compound, space group, system, method, ΔH_f [eV per atom], expt.
YbCrO3, Pnma, -, r²SCAN, -3.0, -
Li7AsF4, I4/mmm, -, HSE06, -2.2, -
RaSrHf2O6, Cmmm, no spin, r²SCAN, -3.6, -
RbCd(CO3)F, P-6m2, -, r²SCAN, -1.9, -
Ba4Bi2Te, No. 139, -, r²SCAN, -1.1, -
LiCaInF6, No. 163, -, r²SCAN, -3.4, -
pyrite-type cobalt phosphosulfide, -, -, r2SCAN+rVV10, -0.6, -
CsAgCl2, No. 123, -, r²SCAN, -1.4, -
HfPd6Tl, No. 187, -, r²SCAN, -0.5, -
K2TcI6, P21/c, -, r²SCAN, -0.9, -
Nd2FeOs3B4, No. 5, -, PBE, -0.4, -
Li4SeS2, P4mm, -, r²SCAN, -1.2, -
Fe3Sb, No. 194, -, r²SCAN, 0.1, -
potassium tetrafluoroborate, No. 160, -, PBE0, -3.1, "KBF4 (Pnma): formation enthalpy -1884 kJ/mol (298 K, solution calorimetry in hydrofluoric acid)"
cadmium sulfate, No. 152, -, r²SCAN, -1.5, "CdSO4 (Pmn21): formation enthalpy -933.2 kJ/mol (powder, standard thermochemical table)"
HoPt2Ge2, No. 14, -, PBE, -0.9, -
copper germanium selenide, No. 9, -, HSE06, -0.4, "formation enthalpy -173.9 kJ/mol (powder, 298 K, EMF with a solid Cu+ electrolyte)"
Tl3PO4, P63, -, r²SCAN, -1.7, -
TlCrCl3, No. 15, -, r2SCAN+U+rVV10, -1.3, -
Bi5Cu4S10, No. 12, -, r²SCAN, -0.4, -
GeNb2O6, No. 15, -, r²SCAN, -2.5, -
Ta2Mo2O11, No. 166, -, r2SCAN+U, -2.5, -
Ag2HfS3, No. 15, -, r²SCAN, -0.9, -
BaMg4GeAs2, P4/mmm, -, r2SCAN+rVV10, -0.8, -